Within PET-MAD-S 1.6 (machine-learned potential), Mg14 Sb1 Sn1 in Amm2, #38 (+2.4% biaxial strain in the (001) plane, other dimensions held) is found to have a ΔE vs. the undeformed cell of 7.605 meV atom⁻¹ and a mean biaxial stress (tension positive) of 2.117 GPa. Within GGA-PBEsol, Pb2TiSnO6 in P4/mmm is found to have a computed minimum direct band gap of 1.802 eV. W3Mo3Co7 in R3m (+2% uniaxial strain along [0001]) was studied in EAM (force field), where its ΔE vs. the undeformed cell equals 3.724 meV atom⁻¹ and its uniaxial stress σ (positive in tension) equals 4.329 GPa. B5 Ga1 N4 P2 in Amm2, #38 was studied in GFN1-xTB (tight binding), where its volume equals 12.1 A^3/atom. Ni1 Pd1 Si2 in Pmn2₁, #31 was studied in LDA, where its density of states within about 0.2 eV of the Fermi energy equals 0.267 states/eV per atom. Al3 S1 Te2 in P3̄m1, #164 was studied in LDA (remark: doubtful), where its density of states within about 0.2 eV of the Fermi energy equals 0.453 states/eV per atom. Within GGA-PBE, ordered Cd₀.₅Zn₀.₅Ga₂O₄ in F4̄3m, #216 is found to have a conduction-band effective mass of 0.22 m_e. Within WC, Hf1 O6 Sn1 Sr2 in I4/m, #87 is found to have a min. optical phonon freq. at Γ (imag. as negative) of -70.80 cm^-1. Within MACE-MPA-0 (machine-learned potential), ordered In₀.₅Ga₁.₅O₃ in R3̄, #148 is found to have a formation enthalpy of -1.89 eV atom⁻¹. B1 Cr6 Si1 Sn1 in P6̄, #174 was studied in revPBE, where its formation enthalpy equals 0.04 eV atom⁻¹. ordered W₀.₅Mo₀.₅SSe in Cm, #8 (+0.8% uniaxial strain along [010]) was studied in PBE+D3(BJ), where its ΔE vs. the undeformed cell equals 0.687 meV atom⁻¹ and its uniaxial stress σ (positive in tension) equals 1.565 GPa. Within rigid-ion Morse (force field), Ge1 O8 Si2 Zr1 in P3, #143 (at 2 GPa) is found to have a volume of 19.7 A^3/atom. Within GGA-PBEsol, C2 Hf1 Ta1 V1 in R3m, #160 is found to have a computed band-gap energy of 0.00 eV. hcp Cd in P6₃/mmc, #194 was studied in r2SCAN+D3(BJ), where its volume equals 21.4 A^3/atom. Experiment gives it a volume of 21.59 Å³/atom (diffraction). Within GGA-PBEsol, O4 S1 Zn1 in F4̄3m, #216 (at 4.5 GPa) is found to have a conduction-band effective mass of 0.52 m_e. Within MACE-MPA-0 (machine-learned potential), Al1 Ba2 Nb1 O6 in P4/mmm, #123 is found to have a bulk elastic modulus of 144 GPa. Within LAK, ordered Al₀.₇₅Ga₀.₂₅Sb₀.₅As₀.₅ in Fmm2, #42 (+1.6% biaxial strain in the (001) plane) is found to have a computed band-gap energy of 1.06 eV. An isolated sheet of Sb2 Sn1 Te4 (+1.5% biaxial strain in its plane) was studied in GGA-PBE, where its conduction band minimum below the vacuum level equals 4.52 eV. Within GGA-PBEsol, ordered Zr₀.₂₅Hf₀.₇₅Si in Pm, #6 is found to have a density of states within about 0.2 eV of the Fermi energy of 0.233 states/eV per atom. Mg2 O3 Zn1 in I4/mmm, #139 (+1.5% biaxial strain in the (001) plane) was studied in GGA-PBEsol, where its relative change in the (001) interplanar spacing equals -1.125 %. Within RPBE, CsCl-type PbTe is found to have a density of states within about 0.4 eV of the Fermi energy of 0.549 states/eV per atom. ZrTi2Nb2N5 in R3m (-2.4% uniaxial strain along [0001]) was studied in PET-MAD-S 1.6 (machine-learned potential), where its volume equals 10.5 A^3/atom. ordered Mg₀.₂Hg₀.₈S in I4̄, #82 (+3% uniaxial strain along [110], other dimensions held) was studied in RPBE+D3, where its computed band-gap energy equals 0.28 eV. Within r²SCAN, cubic GeTe in Fm3̄m, #225 is found to have a computed minimum direct band gap of 0.193 eV.